Computed values

## tetragonal MgHf2In3 (P4/mmm)
r²SCAN+D3(BJ)-ATM results
density of states within about 0.4 eV of the Fermi level: 0.455 states/eV per atom

## tetragonal Pt3RhCu2Al6 (I4mm)
r²SCAN results
density of states within about 0.4 eV of the Fermi level: 0.326 states/eV per atom

## trigonal Ga5Al3N7As (P3m1)
mBEEF results
density of states within about 0.4 eV of the Fermi level: 0.113 states/eV per atom

## LuWO4 (P2/c), at 5 GPa
r²SCAN results
density of states within about 0.4 eV of the Fermi level: 0.393 states/eV per atom

## trigonal ordered W1.5Mo1.5AlC2 (P3m1)
LDA results
density of states within about 0.4 eV of the Fermi level: 0.729 states/eV per atom

## tetragonal TaNbNi (P4/nmm)
optPBE-vdW results
density of states within about 0.4 eV of the Fermi level: 0.881 states/eV per atom

## monoclinic ordered TaAl0.75Ga0.25B (Cm)
SG4 results
density of states within about 0.4 eV of the Fermi level: 0.353 states/eV per atom
energy of mixing from TaAlB and TaGaB in the Cmcm structure: -1.067 meV/atom

## triclinic PdTe5 (P-1)
GGA-PBEsol results
density of states within about 0.4 eV of the Fermi level: 0.494 states/eV per atom
highest zone-centre vibration of the computed cell: 166.6 cm⁻¹

## YMnNiGe2 (F222)
LDA results
density of states within about 0.4 eV of the Fermi level: 0.894 states/eV per atom
spin polarisation near the Fermi level: -16.31 %
largest spin moment on one atom: 1.231 μB

## monoclinic PdNiTe4 (P2/m)
LDA results
density of states within about 0.4 eV of the Fermi level: 0.536 states/eV per atom

## tetragonal Cs2CoCl4F2 (I4/mmm)
LDA+U results
density of states within about 0.4 eV of the Fermi level: 0.481 states/eV per atom
spin polarisation near the Fermi level: 36.01 %
largest spin moment on one atom: 2.801 μB

## B2 AlRu (Pm-3m)
r²SCAN results
density of states within about 0.4 eV of the Fermi level: 0.735 states/eV per atom
shear modulus (Hill average): 117.9 GPa
Young's modulus (Hill average): 300.7 GPa
elastic constant C11: 350.8 GPa
elastic constant C12: 159.2 GPa
elastic constant C44: 135.5 GPa
lab value: shear modulus = 106 GPa (polycrystal, experimental column of Table 8), Young's modulus = 271 GPa (polycrystal, experimental column of Table 8)

## monoclinic Ti2WAl3 (P2/m)
r²SCAN+SOC results
density of states within about 0.4 eV of the Fermi level: 0.580 states/eV per atom

## MoSe3 (Imma)
LDA results
density of states within about 0.4 eV of the Fermi level: 0.634 states/eV per atom
highest zone-centre vibration of the computed cell: 290.3 cm⁻¹

## monoclinic Fe8Co3Ni (C2/m)
HSE results
density of states within about 0.4 eV of the Fermi level: 0.273 states/eV per atom
spin polarisation near the Fermi level: -15.93 %
largest spin moment on one atom: 3.254 μB

## cubic W2ZnO4 (Fd-3m), -2.25% biaxial strain in the (111) plane
LDA results
density of states within about 0.4 eV of the Fermi level: 0.397 states/eV per atom
energy relative to the unstrained cell: 4.202 meV/atom
mean in-plane stress, positive in tension: -2.426 GPa

## triclinic TaTiW8 (P-1)
optB86b-vdW results
density of states within about 0.4 eV of the Fermi level: 0.508 states/eV per atom

## LaAgPt2Zn2 (Cccm)
r²SCAN results
remark: doubtful
density of states within about 0.4 eV of the Fermi level: 0.423 states/eV per atom

## tetragonal TaNb2Mo2Rh (I4mm), at 12 GPa
N12 results
density of states within about 0.4 eV of the Fermi level: 0.683 states/eV per atom

## monoclinic Ge5C (P21), +3% uniaxial strain along [010]
r²SCAN results
density of states within about 0.4 eV of the Fermi level: 0.200 states/eV per atom
energy relative to the unstrained cell: 0.580 meV/atom
uniaxial stress, positive in tension: 0.339 GPa

## Ga2PN (P4/mmm)
r²SCAN+rVV10 results
density of states within about 0.4 eV of the Fermi level: 0.355 states/eV per atom

## monoclinic Ni9CuAg2 (C2/m)
GGA-PBEsol results
remark: doubtful: it relaxed to a cell whose proportions differ from the given one's by over 8%
density of states within about 0.4 eV of the Fermi level: 1.305 states/eV per atom
spin polarisation near the Fermi level: -61.05 %
shear modulus (Hill average): 74.76 GPa
Young's modulus (Hill average): 198.9 GPa
highest zone-centre vibration of the computed cell: 294.4 cm⁻¹
largest spin moment on one atom: 0.689 μB

## Pt5Sn (C2/m)
TPSS results
density of states within about 0.4 eV of the Fermi level: 0.785 states/eV per atom

## tetragonal WTiSi4 (P4/nmm)
r²SCAN results
density of states within about 0.4 eV of the Fermi level: 0.342 states/eV per atom

## Cu2SiO4 (I-42d), +1.6% biaxial strain in the (001) plane
MS-B86bl results
remark: doubtful: the run may have ended in a false, metastable or unconverged electronic or spin state
density of states within about 0.4 eV of the Fermi level: 0.740 states/eV per atom
largest spin moment on one atom: 0.003 μB

## Mg2Y2AgAu3 (I4mm)
HSE results
density of states within about 0.4 eV of the Fermi level: 0.432 states/eV per atom
highest zone-centre vibration of the computed cell: 224.1 cm⁻¹
energy of mixing from MgYAu2 and MgYAg2 in the P4/mmm structure: -6.768 meV/atom

## Mo4Cu (P-1)
r²SCAN results
density of states within about 0.4 eV of the Fermi level: 0.829 states/eV per atom
highest zone-centre vibration of the computed cell: 239.8 cm⁻¹

## orthorhombic MnB2 (Cmmm)
r²SCAN+rVV10 results
remark: not the ground state
density of states within about 0.4 eV of the Fermi level: 0.419 states/eV per atom
spin polarisation near the Fermi level: 28.47 %
largest spin moment on one atom: 2.695 μB
lab value: MnB2 (P6/mmm): ordered moment = 2.6 μB (for Mn, 77 K)

## monoclinic MgMoS4 (P2/c)
r²SCAN results
density of states within about 0.4 eV of the Fermi level: 0.195 states/eV per atom

## tetragonal Hf4TaW3Si4 (I-42m), -2.25% biaxial strain in the (001) plane, other dimensions held
optB88-vdW results
remark: doubtful
density of states within about 0.4 eV of the Fermi level: 0.433 states/eV per atom

## triclinic WCoPtNi (P-1)
HSE results
density of states within about 0.4 eV of the Fermi level: 0.744 states/eV per atom

## trigonal LiPd2Ni9 (P-3m1), on the lattice of LiPd2Cu9
LDA (VWN) results
density of states within about 0.4 eV of the Fermi level: 1.518 states/eV per atom
spin polarisation near the Fermi level: -56.63 %
largest spin moment on one atom: 0.635 μB